First-principles data

When Cd$_{6}$S$_{2}$SeTe$_{3}$ (space group P3m1) (+1% uniaxial strain along [0001]) is calculated with HSE, the computed smallest direct gap is 0.914 eV, the energy difference ΔE with respect to the unstrained lattice is 0.492 meV/atom and the σ (uniaxial, tension positive) is 0.609 GPa.
We ran LC-ωPBE on rhombohedral BiFeO3 (space group R3c) (+1.8% shear strain between [0001] and [11-20]) and found that its computed smallest direct gap is 8.577 eV and its maximum local spin moment is 4.078 μB. Experiment gives unstrained BiFeO3 (rhombohedrally distorted perovskite, R3c) an ordered moment of 4.11 μB (single crystal, for Fe).
We ran DD-r²SCANH on FH$_{7}$Lu$_{8}$O$_{8}$ (space group R3m) and found that its computed smallest direct gap is 5.186 eV.
When B2Cl3I3 (space group P-6) (at 0.5 GPa) is calculated with B3LYP, the computed smallest direct gap is 4.236 eV.
We ran DD-r²SCANH on C$_{7}$H$_{5}$Br$_{2}$NO$_{2}$ (space group P-1) and found that its computed smallest direct gap is 5.102 eV.
We ran DD-PBE0 on AgAlGeO$_{4}$ (space group I-4) (-2.4% biaxial strain in the (001) plane) and found that its computed smallest direct gap is 3.249 eV.
We ran mBJ on Ag$_{2}$BaSeSiTe$_{3}$ (space group Cmm2) and found that its computed smallest direct gap is 0.875 eV.
When Ba3Ga2O6 (space group I4/mmm) (at 10 GPa) is calculated with HSE, the computed smallest direct gap is 3.220 eV.
We ran r²SCAN on Pb$_{7}$S$_{2}$Se$_{2}$Te$_{3}$ (space group C2/m) and found that its computed smallest direct gap is 0.735 eV.
We ran GGA-PBEsol on Sc5AgS8 (space group F-43m) (+0.5% biaxial strain in the (111) plane) and found that its computed smallest direct gap is 1.274 eV.
When Hg$_{3}$MgS$_{2}$Se$_{2}$ (space group R3m) (-1% biaxial strain in the (0001) plane) is calculated with HSE, the computed smallest direct gap is 0.511 eV.
We ran HSE06+D3(BJ) on C$_{18}$H$_{10}$Cl$_{2}$O$_{2}$Te$_{2}$ (space group P-1) and found that its computed smallest direct gap is 1.492 eV.
We ran M06-HF on As$_{4}$S$_{4}$Si$_{3}$Sn (space group P1) and found that its computed smallest direct gap is 6.138 eV.
When C$_{10}$H$_{16}$O$_{5}$ (space group P1) (at 2 GPa) is calculated with rVV10 (remark: doubtful: the cell isn't fully relaxed), the computed smallest direct gap is 5.545 eV.
When As$_{2}$F$_{12}$Zn (space group P-1) (at 6 GPa) is calculated with rSCAN, the computed smallest direct gap is 5.530 eV.
We ran r²SCAN+rVV10 on NbCl4 (space group C2/m) and found that its computed smallest direct gap is 1.261 eV.
When Al$_{2}$GeS (space group I-42d) is calculated with TASK, the computed smallest direct gap is 2.317 eV.
When C$_{10}$H$_{18}$Br$_{2}$N$_{4}$Te$_{2}$Sn (space group P-1) is calculated with HSE06+D3(BJ), the computed smallest direct gap is 3.821 eV.
We ran r²SCAN+rVV10 on K$_{3}$O$_{4}$Sb (space group P-43n) and found that its computed smallest direct gap is 3.283 eV.
We ran HSE on MgPb$_{4}$Se$_{3}$Te$_{2}$ (space group R-3m) and found that its computed smallest direct gap is 1.107 eV and its orientationally averaged effective hole mass (harmonic average) is 0.162 m_e.
We ran HSE on scheelite-type BaO$_{4}$W (space group I4$_{1}$/a) (+2% biaxial strain in the (100) plane) and found that its computed smallest direct gap is 6.354 eV, its energy difference ΔE with respect to the unstrained lattice is 2.963 meV/atom and its average of the two in-plane principal stresses (tension taken as positive) is 1.507 GPa.
We ran HSE on HgMgS$_{4}$Zn$_{2}$ (space group I-42m) and found that its computed smallest direct gap is 2.685 eV.
We ran B1WC on AlGaN$_{4}$Sc$_{2}$ (space group Pm) (at 5 GPa) and found that its computed smallest direct gap is 2.752 eV.
We ran GGA-PBEsol on HgSe$_{3}$TeZn$_{3}$ (space group R3m) (remark: doubtful: the gap is so narrow that the bands may be crossed or inverted) and found that its computed smallest direct gap is 0.068 eV.